DFT results

MACE-MPA-0 (machine-learned potential) gives tetragonal CuAlO2 (copper aluminum oxide) [I-42d] a volume per atom of 11.3 A^3/atom. Experimentally, CuAlO2 (R-3m) has a volume of 10.04 Å³/atom (diffraction).